DFT results

Crystal; Space group; Case; Functional; Calculated bandgap energy [eV]; observed
Ca2YSbO6; Fm-3m; -; evGW0@r2SCAN; 5.33; -
titanium chromium nitride (Ti2CrN3); I4/mmm; -1.5% biaxial strain in the (001) plane; DFT-LDA; 0.00; -
NiSe2; P63mc; -; HSE06+D3(BJ); 0.00; -
HfZrS2Te2; -; two-dimensional structure; HSEsol; 0.00; -
AuVS2; R-3m; -; r2SCAN meta-GGA; 0.00; -
Na2SrSe2; P-3m1; +2% biaxial strain in the (11-20) plane, other dimensions held; r2SCAN0; 4.19; -
WSe2; P-6m2; at 8 GPa; DFT-LDA; 0.88; WSe2 (P-6m2): optical gap 1.66 eV (film, 1 layer, 300 K, micro-photoluminescence)
B2ClBr5; Pm; -; GW (G0W0 from r2SCAN); 6.98; -